Simulation summary

Experiment gives Cu5O2(SeO3)2Cl2 (P21/c) a volume of 14.04 Å³/atom (diffraction). Within r2SCAN+U, Cu5O2(SeO3)2Cl2 (space group P2_1/c) is found to have a volume of 13.7 Å³ per atom.
Li3PuS4 (space group P2/c) was studied in r2SCAN, where its energy above hull equals 88 meV/atom, its cohesive energy equals 3.93 eV/atom, its density equals 4.32 g/cm³ and its formation energy with spin-orbit coupling equals -1.487 eV/atom.